Q: What does AM05 give for tetragonal Ag<sub>2</sub>GeMgS<sub>4</sub> (P-42m)?
A: The calculated energy gap is 0.46 eV.

Task: estimate the HISS result for orthorhombic intermetallic Sc<sub>2</sub>PdAg (Immm).
Answer: calculated energy gap 0.00 eV

Task: estimate the HISS result for HfZrTiS6 (P3m1) (+0.75% strain applied along the [11-20] axis) (remark: doubtful: the cells may differ in a second way, such as a distortion that only some of them made, so their differences needn't come from the stated change).
Answer: calculated energy gap 1.56 eV

Q: What does DFT-HSE06 give for tetragonal ordered RbNa<sub>0.5</sub>Li<sub>0.5</sub>Se (P-4m2) (at the lattice parameters of Rb<sub>2</sub>NaLiS<sub>2</sub>)?
A: The calculated energy gap is 3.68 eV.

Q: What does TASK give for monoclinic Ag<sub>3</sub>Al<sub>2</sub>GaO<sub>6</sub> (silver aluminum gallium oxide) (C2/m)?
A: The calculated energy gap is 2.17 eV.

Task: estimate the DFT-HSE06 result for tetragonal ordered Sc<sub>0.75</sub>In<sub>0.25</sub>N (P4/mmm) (uniaxial strain ε = +1.5% along [001]).
Answer: calculated energy gap 1.40 eV

Q: What does DFT-r2SCAN give for A-La<sub>2</sub>O<sub>3</sub> (under +5.4% shear between [1-100] and [0001])?
A: The calculated energy gap is 4.18 eV.
Experimentally, unstrained La2O3 (P-3m1) has a band gap of 5.5 eV (optical edge).

Q: What does M06-SX give for hexagonal ordered RbZnP<sub>0.5</sub>As<sub>0.5</sub> (P-6m2)?
A: The calculated energy gap is 1.02 eV.